TaNi (No. 129), ε_biax = -0.75% in the (001) plane by r2SCAN => lowest optical phonon at the zone centre (negative if imaginary) 142.7 cm⁻¹
BeCd2ZnS4 (No. 160), uniaxial strain ε = +1.2% along [11-20] by PBEsol => energy relative to the unstrained cell 0.564 meV/atom, uniaxial stress, positive in tension 0.731 GPa
BaPb3S4 (No. 65), uniaxial strain ε = -1.6% along [010] by r2SCAN => lattice constant a 8.633 Å, lattice constant b 11.97 Å, lattice constant c 4.318 Å, density 6.600 g/cm³, mean distance to the nearest neighbour 2.981 Å, shortest distance from Pb to its first shell of neighbours 2.941 Å
bismuth-I, uniaxial strain ε = +1.5% along [1-100] by r2SCAN => volume 36.8 Å³ per atom [measured: unstrained Bi (R-3m): volume 35.07 Å³/atom (78 K, diffraction)]
ordered PtAl0.25Ga0.75 (No. 229) by PBEsol => density of states within about 0.4 eV of the Fermi level 0.415 states/eV per atom, highest zone-centre vibration of the computed cell 237.0 cm⁻¹
CaAgMgSi2 (No. 119) by PBEsol => bulk modulus 71 GPa
MgS2O6 (No. 146) by PBEsol+D3(BJ) => calculated band gap 5.06 eV
Y2H2TeSe3 (No. 6) by PET-OMAD-S+D3(BJ) (machine-learned potential) => formation energy -1.03 eV per atom